r2SCAN meta-GGA predicts that Ag2InSn (space group P3m1) (+2% biaxial strain in the (0001) plane) (remark: doubtful) has a density of electronic states g(E) within roughly 0.2 eV on either side of the Fermi level of 0.335 states/eV per atom.
PET-OMAD-S (machine-learned potential) gives tetragonal BaTiO3 (space group P4mm) (+2.4% biaxial strain in the (100) plane) (remark: without LO-TO splitting) a highest optical phonon frequency at Γ of 560 1/cm. Measurements on unstrained BaTiO3 (P4mm) find a highest zone-centre phonon of 519 cm⁻¹ (polycrystal, Raman).